First-principles data

Compound & Space group & Case & expt. & Functional & GGA-RPBE atomic volume [A^3/atom] & Formation energy computed using the RPBE functional [eV atom⁻¹] & RPBE max. site moment [μB] \\
\hline
Cr2N & P-31m & compare: mixture & volume = 9.97 Å³/atom (diffraction), formation enthalpy = -25.2 kcal/mol (298 K) & RPBE & 9.92 & -0.257 & 0.89 \\